Calculated properties

According to GFN1-xTB (tight binding), GeCSi4N8 (R3m) has a theoretical band gap of 0.00 eV.

At the WC level, In3GaN4 (R3m) shows a theoretical band gap of 0.00 eV.

At the GW (G0W0@PBE) level, rock-salt silver chloride (Fm-3m) shows a theoretical band gap of 2.18 eV. In experiments on it, the band gap is 3.0 eV.

According to DFT-HSE06, hafnium oxide (HfO2) (P-3m1) has a theoretical band gap of 6.10 eV. When HfO2 (phase not stated) is measured, the band gap is 5.8 eV (approximate).

At the DFT-HSE06 level, Hf2TiO6 (Immm) shows a theoretical band gap of 3.24 eV.

At the HSE03 level, ScInO3 (R-3c) shows a theoretical band gap of 3.12 eV.

According to GW (G0W0@PBE), SiGe (P-3m1) (+1.2% biaxial strain in the (0001) plane) (remark: doubtful: the step to a band edge, which was taken from another method's bands, may not hold here) has a theoretical band gap of 0.66 eV. Experiment gives Si0.5Ge0.5 (alloy, amorphous) an optical gap of 1.45 eV (film, hydrogenated a-Si,Ge:H, about 50 at.% Ge, glow discharge, Tauc plot).

At the vdW-DF-C09 level, SnSi2Ge3 (P3m1) (-1.6% biaxial strain in the (11-20) plane) shows a theoretical band gap of 0.00 eV.

At the GW (G0W0@PBEsol) level, Ga3PAs2 (Imm2) shows a theoretical band gap of 1.75 eV.

At the DFT-PBEsol level, Ba122 (BaFe2As2) (I4/mmm) (at 20 GPa) shows a theoretical band gap of 0.00 eV. As measured, BaFe2As2 (phase not stated) at ambient pressure has a band gap of 0 eV (a metal, no gap).

At the DFT-r2SCAN level, MoSTe (P-3m1) (remark: doubtful: the gap is so narrow that the bands may be crossed or inverted) shows a theoretical band gap of 0.13 eV.

According to revPBE+D3, AlB3Sb4 (Pmm2) (at 1 GPa) has a theoretical band gap of 0.00 eV.

At the HSE06@PBE level, PbGeO2 (Cm) (on the lattice of SnGeO2) shows a theoretical band gap of 2.41 eV.

According to rVV10, NbRuSb (F-43m) (on the lattice of NbCoSb) has a theoretical band gap of 0.29 eV.

At the HSE06@PBE level, CaAl2HfO6 (Imm2) shows a theoretical band gap of 6.05 eV.

According to DFT-PBEsol, silicon carbide (SiC) (R-3m) (+1.6% uniaxial strain along [11-20]) has a theoretical band gap of 0.33 eV. As measured, unstrained SiC (3C) has a band gap of 2.3 eV (indirect; same value listed for 0 K and room temperature).

At the DFT-PBE level, ZrTi3O8 (Cmmm) (+3% shear strain between [100] and [010]) shows a theoretical band gap of 2.00 eV.

According to DFT-PBE, Hg2SbBr (P3m1) has a theoretical band gap of 0.00 eV.

At the DFT-PBE level, Ti3Se2O4 (C2) (-1.5% biaxial strain in the (001) plane) shows a theoretical band gap of 1.39 eV.

According to HSE06@PBE, double perovskite Sr2AlSbO6 (+0.75% uniaxial strain along [110]) has a theoretical band gap of 3.58 eV.

At the GW (G0W0@PBE) level, marcasite-type RuP2 (Pnnm) (+3% uniaxial strain along [100], other dimensions held) shows a theoretical band gap of 0.79 eV. Experiment gives unstrained RuP2 (Pnnm) an optical gap of 0.8 eV (298 K).

According to DFT-PBEsol, Ba2MnFeO6 (P4/mmm) has a theoretical band gap of 0.00 eV.

At the DFT-PBE level, AuCuSn2 (Pnnm) (+3% biaxial strain in the (100) plane, other dimensions held) shows a theoretical band gap of 0.00 eV.

According to DFT-PBEsol, SnSi11 (C222) (at 6 GPa) has a theoretical band gap of 0.00 eV.